Calculated properties

Compound, Symmetry, System, Theory, Remark, Result, experimental value
rhombohedral HgGaSSe, "R3m, #160", -, r2SCAN+D3(BJ), -, ρ 6.649 g cm⁻³; avg. NN distance rNN 2.490 angstrom; cell length a 3.733 angstrom; length of lattice vector c 47.33 angstrom; ⟨d⟩ from the Hg site to its 4 NNs 2.600 angstrom, -
Ag2SnBr6, Fm-3m, -, LDA, -, ΔEf -0.40 eV per atom, -
triclinic ordered Hf₀.₂₅Zr₀.₇₅O₂, "P1, #1", -, TPSS, doubtful, hole effective mass (harmonic mean over directions) 2.654 m_0, -
half-Heusler HfPtSn, -, -, PET-OMat-S (machine-learned potential), without LO-TO splitting, maximum zone-center phonon frequency (no LO-TO splitting) 162 cm⁻¹, -
trigonal TiS₂ (titanium(IV) sulfide), "P-3m1, #164", -, r2SCAN+rVV10, -, average volume per atom 19.3 Å3/atom, volume 19.14 Å³/atom (diffraction)
orthorhombic TiSiS₂, "Pmm2, #25", +0.5% uniaxial strain parallel to [100], PBE+D3(BJ), -, average volume per atom 16.5 Å3/atom, -
trigonal Nb₃CN₂, "P-3m1, #164", -, PBEsol, -, cell length a 3.107 angstrom; length of lattice vector c 7.660 angstrom; ρ 8.263 g cm⁻³; avg. NN distance rNN 2.190 angstrom; shortest center-to-vertex distance in the C coordination polyhedron 2.185 angstrom; maximum first-shell C–neighbour separation r_max 2.185 angstrom, -
cubic scandium trifluoride, -, -, PBEsol, -, Hill-averaged Poisson ratio 0.309; longitudinal wave speed cL in a polycrystal 7.717 km s⁻¹; transverse wave speed cT in a polycrystalline solid 4.054 km s⁻¹; Debye temperature from elastic constants 532.1 K, -